Simulation summary

When unstrained CH2ClI (Pna21) is measured, the volume is 20.71 Å³/atom (180 K, diffraction). Calculations on CH2ClI [Pna2_1] (-1% biaxial strain in the (001) plane) with HSE06+D3(BJ) yield a volume per atom of 19.3 Å3/atom.